Computed values

| crystal | symmetry | functional | formation energy [eV/atom] | measured |
|---|---|---|---|---|
| HgPb₂Cl₆ | P1̄ | r2SCAN+rVV10 | -1.24 | - |
| CoKF₄ | Pmm2 | HSE06 hybrid DFT | -2.49 | - |
| FeMnMgF₆ | C2/m | r2SCAN+U | -3.11 | - |
| Cs3Fe2F9 | P63/mmc | r2SCAN+U | -2.87 | - |
| Zn₄Ni₂La₁₃ | Immm | r2SCAN meta-GGA | -0.14 | - |
| NaLaMgWO6 | C2/m | r2SCAN meta-GGA | -2.91 | - |
| AlCoCsO₄ | Pna2₁ | r2SCAN meta-GGA | -2.00 | - |
| AuCsO | Cmcm | r2SCAN+rVV10 | -0.90 | - |
| HgSe | Pnma | optB86b-vdW | -0.11 | HgSe (sphalerite, F-43m): formation enthalpy = -59.413 kJ/mol (298 K) |
| S | R-3 | rev-vdW-DF2 | 0.03 | S (monoclinic, P21/c): formation enthalpy = 0.3 kJ/mol (298 K, calorimetry) |
| RuLa₄BrCl₃ | P1̄ | HSEsol | -1.62 | - |
| LiAsTeS | Cm | r2SCAN+D4 | -0.57 | - |
| Fe₄CoNiO₈ | C2/m | r2SCAN+U | -1.60 | - |
| YMoN2I2 | P21/m | r2SCAN+D4 | -1.04 | - |
| FeMn₂Lu₆ | P6̄2m | r2SCAN meta-GGA | 0.04 | - |
| GaInPt | P4/nmm | r2SCAN meta-GGA | -0.60 | - |
| Nb₂MgO₄ | Pnnm | DFT (PBE) | -2.50 | - |
| GeAs₂Te | R3̄m | r2SCAN+rVV10 | 0.01 | - |
| hexagonal neodymium hydroxide | - | r2SCAN+rVV10 | -2.12 | formation enthalpy = -1403.6 kJ/mol |
| Na2ZnS2 | P-4m2 | r2SCAN meta-GGA | -1.12 | - |
| ScAgCs₂I₆ | Fm3̄m | r2SCAN+rVV10 | -1.36 | - |
| pyrochlore sodium tantalate | - | r2SCAN meta-GGA | -2.79 | NaTaO3 (orthorhombic perovskite, Pnma): formation enthalpy = -1378 kJ/mol (powder, 298 K, oxide melt solution calorimetry with thermochemical cycle) |
| cubic perovskite strontium hafnate | - | PBE0 | -3.44 | SrHfO3 (monoclinic): formation enthalpy = -1783.6 kJ/mol (298 K) |
| OsMgB | Fddd | DFT (PBE) | -0.15 | - |